Calculated properties

crystal; space group; case; method; remark; result; measured
BaCuTeF; P4/nmm, no. 129; -; r2SCAN+D3(BJ); -; computed E_gap 1.19 eV; band gap = 2.3 eV
Zr₃NbTi₄Si₈; Pmm2, no. 25; -; PBE; -; formation enthalpy -0.49 eV atom⁻¹; -
RuPt4; I4/mmm; +1.5% biaxial strain in the (001) plane; SevenNet-0 (machine-learned potential); -; volume per atom 15.5 Å³/atom; -
paraelectric lead bismuth niobate; -; at 16 GPa; optB88-vdW; -; computed lowest direct bandgap 1.290 eV; -
HgBe2S3; P63mc; -; HSE06@PBE; -; computed E_gap 2.00 eV; -
In₃Ga₅Se₆S₂; P3m1, no. 156; -1% biaxial strain in the (0001) plane; rev-vdW-DF2; -; CBM effective mass 0.11 m_e; -
Pt3TeS2Se3; -; sheet, +2% biaxial strain in its plane; GFN1-xTB (tight binding); -; "energy relative to the unstrained structure 6.498 meV atom⁻¹; average in-plane stress (tensile positive) 1.288 N/m"; -
Ga₃AlAs₂P₂; Cm, no. 8; -; PBEsol; -; average of the 4 shortest interatomic distances from the P site 2.371 Å; -
CuInSe2; P-4m2; -1% biaxial strain in the (001) plane; PET-OMat-S (machine-learned potential); -; volume per atom 25.2 Å³/atom; unstrained CuInSe2 (I-42d): volume = 24.30 Å³/atom (293 K, diffraction)
TaNbSe8; P422; +0.8% biaxial strain in the (001) plane; PET-OMAD-S (machine-learned potential); -; volume per atom 22.3 Å³/atom; -
lithium selenoindate; I4/mcm, no. 140; -; LDA; -; volume per atom 21.9 Å³/atom; -
ScBi₂AlO₆; R3, no. 146; -; SevenNet-l3i5 (machine-learned potential); -; lowest ω_opt(Γ) (< 0 if imaginary) 76.75 1/cm; -
MoNbN2; P4/mmm; -; MACE-MPA-0 (machine-learned potential); -; "elastic tensor component C11 341.4 GPa; elastic tensor component C12 399.5 GPa; elastic tensor component C13 160.5 GPa; elastic tensor component C33 460.2 GPa; elastic tensor component C44 -30.27 GPa"; -
AgSb₂Au; Cmmm, no. 65; at 4.5 GPa; PBEsol; -; computed E_gap 0.00 eV; -
GeSb2Te4; -; sheet, +1% uniaxial strain along a shortest lattice vector; LDA; doubtful; E_vac − E_VBM 4.83 eV; -
W₂SSe₃; Pmn2₁, no. 31; -0.75% biaxial strain in the (001) plane; r2SCAN; doubtful; CBM effective mass 0.44 m_e; -